DFT results

Within DFT (PBE), SnHfSO$_3$ (Cm, No. 8) (remark: doubtful: the cell and its end members may not have kept one structure) is found to have a HfSnO$_4$–HfSnS$_4$ mixing energy (P-421m endmembers as reference) of 107.0 meV/atom. Within GFN1-xTB (tight binding), zinc blende SiGe is found to have a volume per atom of 23 A^3/atom. Within MACE-MPA-0 (machine-learned potential), AlMoTi$_2$ (110) (Fm-3m, No. 225) (4.4-Å-thick slab) is found to have a γ$_{surf}$ of 1.8 J/m2. Within DFT (PBE), AgCa (Cmcm, No. 63) is found to have a volume per atom of 27 A^3/atom. Experiment gives AgCa (Cmcm) a volume of 27.22 Å³/atom (diffraction). Na4ZnHg3As4 (I-42m) was studied in r2SCAN+SOC (remark: doubtful: it includes the strain energy of another functional's geometry), where its NaZnAs–NaHgAs mixing energy (P4/nmm endmembers as reference) equals 9.904 meV/atom. α-quartz SiO$_2$ (0001) (11.0-Å-thick slab) was studied in r2SCAN+D4, where its IP equals 8.7 eV. When SiO2 (amorphous) is measured, the ionisation energy is 9.4 eV. The (11-20) surface of InGaAl2P4 (P3m1) (9.8 Å film) was studied in DFT (PBE), where its EA equals 3.8 eV. V$_{As}^{0}$ (site 2 of 2) in In$_2$PAs (R3m, No. 160) (32 atoms per supercell) was studied in DFT (PBEsol), where its calculated energy gap between occupied and unoccupied states equals 0.000 eV.